{"formula": "cubic Ag3Pt", "sg": "Pm-3m", "xc": "EAM (force field)", "bulk modulus [GPa]": 141}
{"formula": "trigonal Hg3Cd2MgS6", "sg": "P3m1", "xc": "SevenNet-l3i5 (machine-learned potential)", "formation energy [eV per atom]": -0.5}
{"formula": "cubic tungstic oxide", "case": "uniaxial [111] strain of -1.2%", "xc": "GGA-PBEsol", "energy relative to the unstrained cell [meV/atom]": 1.228, "uniaxial stress, positive in tension [GPa]": -2.235}
{"formula": "TaNbS5", "sg": "I4mm", "xc": "GGA-PBE", "volume [Å³ per atom]": 34}
{"formula": "Mn3FePd3Ni", "sg": "Imm2", "case": "-1.5% uniaxial strain along [100]", "xc": "GGA-PBE", "remark": "not the ground state", "theoretical band gap [eV]": 0.0}
{"formula": "SnGe", "sg": "F-43m", "xc": "GGA-PBE", "lattice constant a [Å]": 6.206, "density [g/cm³]": 5.318, "mean distance to the nearest neighbour [Å]": 2.687, "shortest distance from Ge to its first shell of neighbours [Å]": 2.687, "longest distance from Ge to its first shell of neighbours [Å]": 2.687}
{"formula": "Sn4As3", "sg": "R-3m", "case": "+2.4% uniaxial strain along [1-100]", "xc": "GGA-PBEsol", "volume [Å³ per atom]": 25, "experimental value": "unstrained Sn4As3 (R-3m): volume = 24.76 Å³/atom (diffraction)"}
{"formula": "monoclinic Cd6S3Se2Te", "sg": "Cm", "xc": "PET-MAD-S 1.6+D3(BJ) (machine-learned potential)", "bulk modulus [GPa]": 53}
{"formula": "rhombohedral Sn2ZnHgO6", "sg": "R3", "case": "(0001) biaxial strain, ε = +2.4%", "xc": "HSE06@PBE", "theoretical smallest direct gap [eV]": 1.865}
{"formula": "hexagonal Al3Hf3C5", "sg": "P63/mmc", "xc": "GGA-PBEsol", "volume [Å³ per atom]": 12}
{"formula": "cubic PtZrGe", "sg": "F-43m", "xc": "PET-OMat-S+D3(BJ) (machine-learned potential)", "lowest optical phonon at the zone centre (negative if imaginary) [cm⁻¹]": 177.5}
{"formula": "rhombohedral WNb2Zr2C5", "sg": "R-3m", "xc": "PET-OMat-S (machine-learned potential)", "formation energy [eV per atom]": -0.5}
{"formula": "trigonal MnCd3As2I2", "sg": "P3m1", "case": "uniaxial [1-100] strain of +2%, laterally clamped", "xc": "GGA-PBEsol", "largest spin moment on one atom [μB]": 4.214, "energy relative to the unstrained cell [meV/atom]": 2.246, "uniaxial stress, positive in tension [GPa]": 1.164}
{"formula": "monoclinic Na6SiWO8", "sg": "P2", "xc": "GGA-PBEsol", "mean distance from the Si site to its 6 nearest neighbours [Å]": 2.038}
{"formula": "NaBiS2", "sg": "R-3m", "case": "at 1.5 GPa", "xc": "GGA-PBEsol", "static dielectric constant": 35}
{"formula": "cubic NaTaO3", "sg": "Pm-3m", "case": "+3% uniaxial strain along [001]", "xc": "GGA-PBE", "remark": "without LO-TO splitting", "highest zone-center phonon [cm⁻¹]": 565}
{"formula": "AuCu3-type YIn3", "sg": "Pm-3m", "xc": "GGA-PBEsol", "Poisson's ratio (Hill average)": 0.291, "longitudinal speed of sound in a polycrystal [km/s]": 3.696, "transverse speed of sound in a polycrystal [km/s]": 2.005, "elastic Debye temperature [K]": 231.5}
{"formula": "monoclinic magnesium metagermanate (MgGeO3)", "sg": "C2/m", "xc": "optB88-vdW", "remark": "doubtful: it includes the strain energy of another functional's geometry", "formation energy [eV per atom]": -2.4, "experimental value": "MgGeO3 (phase not stated): formation enthalpy = -2.5046 eV/atom (298 K)"}
{"formula": "HfSSe", "sg": "C2/m", "xc": "PBE+D3(BJ)", "shear modulus (Hill average) [GPa]": 27.03, "Young's modulus (Hill average) [GPa]": 65.07}
{"formula": "tetragonal PtCo6Mn", "sg": "P4/mmm", "case": "uniaxial [110] strain of +2%, laterally clamped", "xc": "GGA-PBEsol", "remark": "doubtful", "mean distance to the nearest neighbour [Å]": 2.467, "shortest distance from Mn to its first shell of neighbours [Å]": 2.457, "longest distance from Mn to its first shell of neighbours [Å]": 2.545}
{"formula": "trigonal Ga4N3P", "sg": "P3m1", "case": "-4.5% biaxial strain parallel to (10-10), zero out-of-plane strain", "xc": "GFN1-xTB (tight binding)", "energy relative to the unstrained cell [meV/atom]": 42.79, "mean in-plane stress, positive in tension [GPa]": -10.74}
{"formula": "rhombohedral AlGaSc2O6", "sg": "R3", "xc": "MS2", "theoretical band gap [eV]": 4.9}
{"formula": "rhombohedral Ge2Sb4Se3Te5", "sg": "R3m", "case": "(0001) biaxial strain, ε = +0.75%", "xc": "rev-vdW-DF2", "strain normal to the (0001) plane [%]": -0.825}
{"formula": "rhombohedral In2NAs", "sg": "R3m", "case": "+3% biaxial strain parallel to (11-20), zero out-of-plane strain", "xc": "GGA-PBE", "density of states within about 0.2 eV of the Fermi level [states/eV per atom]": 0.221, "energy relative to the unstrained cell [meV/atom]": 18.11, "mean in-plane stress, positive in tension [GPa]": 4.069}
{"formula": "trigonal ordered Ge0.625Sn0.375", "sg": "P3m1", "case": "(11-20) biaxial strain, ε = -2%", "xc": "GGA-PBE", "lattice constant a [Å]": 4.255, "lattice constant c [Å]": 13.88, "density [g/cm³]": 5.403, "mean distance to the nearest neighbour [Å]": 2.552, "shortest distance from Ge to its first shell of neighbours [Å]": 2.459, "longest distance from Ge to its first shell of neighbours [Å]": 2.659}
{"formula": "orthorhombic bromine trifluoride (BrF3)", "sg": "Cmc21", "case": "(001) biaxial strain, ε = +0.5%", "xc": "vdW-DF-C09", "remark": "doubtful: it relaxed to a cell whose proportions differ from the given one's by over 8%", "theoretical band gap [eV]": 1.7}
{"formula": "LaYAl2O6", "sg": "R32", "xc": "r²SCAN", "electron effective mass [electron masses]": 1.27}
{"formula": "orthorhombic MoNb3O8", "sg": "Cmmm", "case": "(100) biaxial strain, ε = -1%", "xc": "SevenNet-0 (machine-learned potential)", "energy relative to the unstrained cell [meV/atom]": 3.158, "mean in-plane stress, positive in tension [GPa]": -4.176}
{"formula": "Sn2GeSiO8", "sg": "Cmmm", "case": "+1.5% uniaxial strain along [010], other dimensions held", "xc": "LDA", "theoretical smallest direct gap [eV]": 1.035}
{"formula": "tetragonal Zr2BaCaO6", "sg": "P4/mmm", "xc": "MACE-MPA-0 (machine-learned potential)", "volume [Å³ per atom]": 15}
{"formula": "Pb2Ga", "sg": "I4/mmm", "xc": "MACE-MPA-0 (machine-learned potential)", "elastic constant C44 [GPa]": 12.77, "Poisson's ratio (Hill average)": 0.412, "longitudinal speed of sound in a polycrystal [km/s]": 2.297, "transverse speed of sound in a polycrystal [km/s]": 0.887, "elastic Debye temperature [K]": 99.08}
{"formula": "orthorhombic FeCo", "sg": "Cmmm", "xc": "PBE+rVV10L", "magnetic moment [μB per atom]": 2.1, "experimental value": "Fe0.5Co0.5 (Pm-3m): saturation moment per atom = 2.42 μB (magnetization)"}